RbCeS2 [R-3m], +2.4% uniaxial strain along [1-100] / PBEsol / average volume per atom 28.8 Å³/atom [expt.: unstrained RbCeS2 (R-3m): volume 29.77 Å³/atom (293 K, diffraction)]
orthorhombic Zr2Co2Ag [#71] / r2SCAN / average volume per atom 16.6 Å³/atom
monoclinic Hg2Ge2P3As [#5] / PET-OMat-S (machine-learned potential) / average volume per atom 24.0 Å³/atom
Al3P2As [Imm2], +1.5% biaxial strain in the (100) plane / r2SCAN / average volume per atom 21.7 Å³/atom
monoclinic MgHg3RhNi [#12], at 4 GPa / PBEsol / average volume per atom 18.9 Å³/atom
tetragonal Nb2Mo3 [#139] / r²SCAN+D3(BJ)+SOC / average volume per atom 16.2 Å³/atom
orthorhombic Mg2PdO4 [#65] / r2SCAN / average volume per atom 10.8 Å³/atom
Cs2Sn2Cl5I [Amm2] / SevenNet-l3i5 (machine-learned potential) / average volume per atom 38.6 Å³/atom
tetragonal K2CdGeS4 [#82] / AM05 / average volume per atom 27.5 Å³/atom
orthorhombic Cd2STe [#31] / Stillinger-Weber (force field) / average volume per atom 29.1 Å³/atom
trigonal TlGeSbBr6 [#149] / PET-OMat-S (machine-learned potential) / average volume per atom 38.1 Å³/atom
rhombohedral AgLaO2 [#166] / WC / average volume per atom 19.2 Å³/atom
orthorhombic CsAu2PSe4 [#23], at 1.5 GPa / PET-OMat-S (machine-learned potential) / average volume per atom 30.0 Å³/atom
triclinic Cd2PbS2Se [#1] / HSE06 / average volume per atom 24.8 Å³/atom
CoGe2 [P-62m] / PET-OMat-S (machine-learned potential) / average volume per atom 14.5 Å³/atom
tetragonal MgAs2 [#98] / LDA / average volume per atom 22.9 Å³/atom